DFT results

LDA gives L10 NiCu (-0.8% biaxial strain parallel to (001)) an atomic volume of 10.4 A^3/atom.
PBE gives GeTi3O8 (C2/m) an atomic volume of 10.5 A^3/atom.
optB86b-vdW predicts that SrNbSbS6 (P312) (uniaxial strain ∥ [0001]: +3%) (remark: doubtful: so small a gap may close between the k-points) has a calculated band gap of 0.03 eV.
vdW-DF2 gives epsilon-iron monosilicide a calculated band gap of 0.18 eV. In the lab, it shows a band gap of 0.05 eV (B20 (ε)).
PBE gives NaLiCo2O4 (Pmm2) (uniaxial strain ∥ [001]: -2.4%) (remark: doubtful) an electronic DOS in a window of about ±0.2 eV centered on the Fermi energy of 0.437 states/eV per atom.
PBEsol+D3(BJ)-ATM gives CaMg2Sb2 (P-3m1) an atomic volume of 26.6 A^3/atom. Experiment gives it a volume of 28.51 Å³/atom (diffraction).
PBE gives SnGe2Si2 (R3m) (-1.2% biaxial strain in the (0001) plane) an atomic volume of 24.1 A^3/atom.
TPSS predicts that PtSb (P63/mmc) (at 7.5 GPa) has an electronic DOS in a window of about ±0.2 eV centered on the Fermi energy of 0.395 states/eV per atom and an average band velocity magnitude at EF of 7.917 10⁵ m/s.